First-principles data

When Ru₂CoNi [Fm3̄m] (external pressure of 6 GPa) is calculated with DFT (PBEsol), the V/N is 11.8 Å³/atom. We ran DFT (PBEsol) on MgBi₂TiO₆ [R3̄] (-1.5% isotropic strain within the (0001) plane) and found that its calculated electronic band gap is 2.44 eV. When Fe₆PtAu [P4/mmm] is calculated with r2SCAN meta-GGA (remark: doubtful: it includes the strain energy of another functional's geometry), the ΔH_f is -0.01 eV per atom. We ran DFT (PBEsol) on SrTi₂SnO₆ [Fm3̄m] (cell parameters taken from BaTi₂SnO₆) and found that its calculated electronic band gap is 1.48 eV. As measured, Ge (Fd-3m) has a highest zone-centre phonon of 300 cm⁻¹ (at room temperature, by Raman spectroscopy, on intrinsic Ge). We ran Tersoff (force field) on 4H-Ge [P63/mmc] (+5.4% shear strain between [1-100] and [11-20]) (remark: without LO-TO splitting) and found that its highest optical phonon frequency at Γ is 340 cm⁻¹. We ran PET-OMat-S (machine-learned potential) on LaAlGe [I4₁md] and found that its ΔH_f is -0.71 eV per atom. When InGaPAs [Pm] (-1.5% isotropic strain within the (100) plane) is calculated with r2SCAN meta-GGA, the V/N is 23.6 Å³/atom. When BiSbTe₂ [P3m1] is calculated with PBE+D3(BJ), the bulk modulus K is 42 GPa.